At the MS2 level, TaIrCuAl5 in P3m1 shows a density of electronic states g(E) within roughly 0.2 eV on either side of the Fermi level of 0.426 states/eV per atom.

According to BLYP, Mg2Cd3ZnS6 in P2/m, no. 10 has a calculated energy gap of 0.22 eV.

According to DFT-r2SCAN, Rh3Ni3Ru2Al8 in P4/mmm, no. 123 (+0.5% equibiaxial strain in (001)) has an out-of-plane strain normal to (001) of -0.405 %.

According to optB86b-vdW, LiZrNiIn in P4_222, no. 93 (remark: doubtful: it includes the strain energy of another functional's geometry) has an energy relative to the ordered F-43m structure of 231.3 meV atom⁻¹.

At the PET-OMAD-S (machine-learned potential) level, Zr4GaSi in I422, no. 97 (external pressure of 1.5 GPa) shows an average volume per atom of 19.0 Å3/atom.

At the PET-OMAD-S (machine-learned potential) level, CaAg6Si2 in P4/mmm, no. 123 shows a polycrystalline shear modulus in the Voigt-Reuss-Hill approximation of 30.55 GPa, an isotropic Young's modulus in the Voigt–Reuss–Hill (VRH) scheme of 82.67 GPa, an elastic tensor component C11 of 127.2 GPa, an elastic tensor component C12 of 59.75 GPa, an elastic tensor component C13 of 88.03 GPa and an elastic tensor component C33 of 125.5 GPa.

According to DFT-r2SCAN, hexagonal dipalladium silicide (-3% equibiaxial strain in (11-20), other strain components zero) has a density of electronic states g(E) within roughly 0.2 eV on either side of the Fermi level of 0.184 states/eV per atom, a strain energy of 35.20 meV atom⁻¹ and an avg. in-plane stress (+ = tension) of -14.54 GPa.

According to SevenNet-0+D3(BJ) (machine-learned potential), Rb2LaYO4 in P2/m, no. 10 has a polycrystalline shear modulus in the Voigt-Reuss-Hill approximation of 36.93 GPa, an isotropic Young's modulus in the Voigt–Reuss–Hill (VRH) scheme of 95.33 GPa, a Poisson's ratio from the Hill-averaged bulk and shear moduli of 0.290, a speed of sound (longitudinal, polycrystalline) of 4.884 km/s, a transverse elastic wave velocity in the polycrystal of 2.654 km/s and a Debye temperature (elastic) of 334.4 K.

At the B3LYP level, inverse spinel dimagnesium titanate in Imma, no. 74 (+1.5% equibiaxial strain in (001)) shows a calculated energy gap of 4.57 eV.

At the DFT-HSE06 level, stannite Cu2HgGeS4 in I-42m shows a lattice parameter a of 5.519 Å, a lattice parameter c of 10.60 Å, a density of 5.437 g/cm3, an average nearest-neighbor distance ⟨dNN⟩ of 2.303 Å, a minimum distance from Hg to its nearest neighbors of 2.561 Å and a distance from Hg to its farthest first-shell neighbor of 2.561 Å. As measured, Cu2HgGeS4 (I-42m) has a = 5.49 Å and a density of 5.5339 g/cm³ (low-temperature tetragonal, calculated from X-ray cell).

According to optB88-vdW, Ti3SbO2 in P-3m1 (at 3 GPa) has a calculated energy gap of 0.00 eV.

According to DFT (LDA), NbAu2 in P6/mmm, no. 191 (-3% equibiaxial strain in (11-20)) has a density of electronic states g(E) within roughly 0.2 eV on either side of the Fermi level of 0.320 states/eV per atom.

At the HSE06+D3(BJ) level, 2Ha-tantalum(IV) selenide (-1% axial strain in the [11-20] direction) shows a calculated energy gap of 0.00 eV. In experiments on unstrained TaSe2 (2H, P63/mmc), the band gap is 0 eV (a metal, no gap).

According to DFT-HSE06, LaF3 in P63/mmc has an average volume per atom of 13.7 Å3/atom. As measured, it has a volume of 13.70 Å³/atom (diffraction).

According to DFT-HSE06, Rb2Na2Pb4SbAs3 in Cm, no. 8 (+2% equibiaxial strain in (001)) has a lattice parameter a of 26.05 Å, a b-axis length of 4.443 Å, a lattice parameter c of 7.469 Å, a density of 5.603 g/cm3, an average nearest-neighbor distance ⟨dNN⟩ of 2.965 Å and a minimum distance from Pb to its nearest neighbors of 2.799 Å.

According to DFT-PBEsol, Li9BiSb2 in Immm, no. 71 (+0.75% equibiaxial strain in (001)) (remark: without LO-TO splitting) has an ω_max(Γ) of 395 1/cm.

At the MACE-MPA-0 (machine-learned potential) level, Co2AlSi2 in P-3m1, no. 164 shows an average volume per atom of 12.4 Å3/atom.

At the DFT-HSE06 level, ScBi2SeS3Cl in Cm, no. 8 (+0.75% equibiaxial strain in (001)) shows a calculated direct band gap of 2.837 eV, a strain energy of 0.695 meV atom⁻¹ and an avg. in-plane stress (+ = tension) of 0.674 GPa.

At the r²SCAN+rVV10 level, TiReS4 in P-3m1, no. 164 shows a net spin moment of 0.08 Bohr magnetons per atom.

According to r²SCAN+D3(BJ), C10H8BCl2N2 in P-1 has an average volume per atom of 10.9 Å3/atom. When it is measured, the volume is 11.18 Å³/atom (100 K, diffraction).

According to DFT-PBEsol, Sc3O4Br in P4/mmm, no. 123 (in the Lu3O4Br lattice) has an elastic tensor component C11 of 171.4 GPa, an elastic tensor component C12 of 58.37 GPa, an elastic tensor component C13 of -1.74 GPa, an elastic tensor component C33 of 65.94 GPa and an elastic tensor component C44 of -26.42 GPa.

According to rVV10, C4H8N10O8 in P-1, no. 2 (external pressure of 1 GPa) (remark: doubtful) has a me* of 4.23 m_0.

According to MACE-MPA-0 (machine-learned potential), Fe6Si in R-3m, no. 166 (remark: without LO-TO splitting) has an ω_max(Γ) of 292 1/cm.

At the DFT-r2SCAN level, TiVMo2N2 in Amm2, no. 38 shows an average volume per atom of 11.8 Å3/atom.